LDA predicts that rhombohedral Ga₅P₂As₂Sb in R3m (remark: doubtful: it includes the strain energy of another functional's geometry) has a formation enthalpy of -0.28 eV atom⁻¹.
MS0 gives monoclinic molybdenum diarsenide in C2/m (started as C2/m) (remark: doubtful: it includes the strain energy of another functional's geometry) a formation enthalpy of -0.29 eV atom⁻¹.
optB88-vdW gives tetragonal RhNi₂Sn in P4/mmm a formation enthalpy of -0.19 eV atom⁻¹.
optB88-vdW gives Sc2Ni2Ga in Immm (remark: doubtful: it includes the strain energy of another functional's geometry) a formation enthalpy of -0.65 eV atom⁻¹.
HSE06 predicts that cubic ZrRuPdGa in F4̄3m has a formation enthalpy of -0.77 eV atom⁻¹.
MACE-MPA-0 (machine-learned potential) predicts that tetragonal LaCo₂Ga₂ in I4/mmm has a formation enthalpy of -0.42 eV atom⁻¹.
LDA gives rhombohedral Sc₂GeS₄ in R3̄m a formation enthalpy of -0.93 eV atom⁻¹.
r2SCAN predicts that tetragonal MoRh₃Ga₂ in P4/mmm has a formation enthalpy of -0.53 eV atom⁻¹.
r2SCAN predicts that orthorhombic yttrium orthovanadate in Cmcm has a formation enthalpy of -3.20 eV atom⁻¹.
LDA gives PbGe4SSe4 in R3m (remark: doubtful: it includes the strain energy of another functional's geometry) a formation enthalpy of -0.32 eV atom⁻¹.
optB86b-vdW predicts that cubic AgCu₄Sn in F4̄3m has a formation enthalpy of 0.01 eV atom⁻¹.
SevenNet-0+D3(BJ) (machine-learned potential) predicts that triclinic Ba₂CaB₂Se₄O₂ in P1̄ has a formation enthalpy of -1.79 eV atom⁻¹.
r²SCAN+D3(BJ) predicts that orthorhombic Mg₂CdZnTe₄ in Amm2 has a formation enthalpy of -0.76 eV atom⁻¹.
r2SCAN predicts that rhombohedral Pb₃SiO₈ in R3̄ has a formation enthalpy of -1.29 eV atom⁻¹.
r²SCAN+rVV10 gives monoclinic Na₂PbGeSe₄ in Cm a formation enthalpy of -0.82 eV atom⁻¹.
r²SCAN+rVV10 predicts that tetragonal NbRh₂Al in P4/mmm has a formation enthalpy of -0.83 eV atom⁻¹.
PBEsol predicts that tetragonal Pt₂AgCu in P4mm has a formation enthalpy of -0.02 eV atom⁻¹.
r²SCAN+SOC gives tetragonal Sn₈CSi in I4̄ a formation enthalpy of 0.26 eV atom⁻¹.
TPSS predicts that orthorhombic TiTa₂W₃ in Amm2 (remark: doubtful: it includes the strain energy of another functional's geometry) has a formation enthalpy of -0.04 eV atom⁻¹.
TM gives monoclinic Mg₃CdO₄ in C2/m a formation enthalpy of -2.36 eV atom⁻¹.
PBEsol predicts that trigonal WTaN₂ in P3m1 has a formation enthalpy of -0.49 eV atom⁻¹.
AM05 gives Ir2InGa in P4/mmm a formation enthalpy of -0.26 eV atom⁻¹.
MACE-MPA-0+D3(BJ) (machine-learned potential) predicts that monoclinic AlGa₃GeO₈ in Cm has a formation enthalpy of -2.26 eV atom⁻¹.
LDA predicts that Pb3GeO8 in P-4m2 (remark: doubtful: it includes the strain energy of another functional's geometry) has a formation enthalpy of -1.17 eV atom⁻¹.
PBEsol gives InTi2C in R3m a formation enthalpy of -0.74 eV atom⁻¹.
rSCAN predicts that delafossite copper aluminum oxide in R3̄m (remark: doubtful: it includes the strain energy of another functional's geometry) has a formation enthalpy of -2.35 eV atom⁻¹.
r²SCAN+rVV10 predicts that NiAg3 in Pmmm (remark: doubtful: it includes the strain energy of another functional's geometry) has a formation enthalpy of 0.20 eV atom⁻¹.
HSE06 predicts that orthorhombic CaAg₂ in Imma (remark: doubtful: it includes the strain energy of another functional's geometry) has a formation enthalpy of -0.25 eV atom⁻¹. Experiment gives it a formation enthalpy of -72 kJ/mol (by solution calorimetry).
RPA@r²SCAN predicts that cubic CoCuAl₂ in Fm3̄m has a formation enthalpy of -0.31 eV atom⁻¹.
MACE-MPA-0 (machine-learned potential) predicts that LiIrTe2 in R-3m has a formation enthalpy of -0.43 eV atom⁻¹.
TM gives tetragonal ZrTi₂B₂ in I4/mmm a formation enthalpy of -0.53 eV atom⁻¹.
r2SCAN predicts that monoclinic Hf₂TiS₅Se in Cm (remark: doubtful: it includes the strain energy of another functional's geometry) has a formation enthalpy of -1.68 eV atom⁻¹.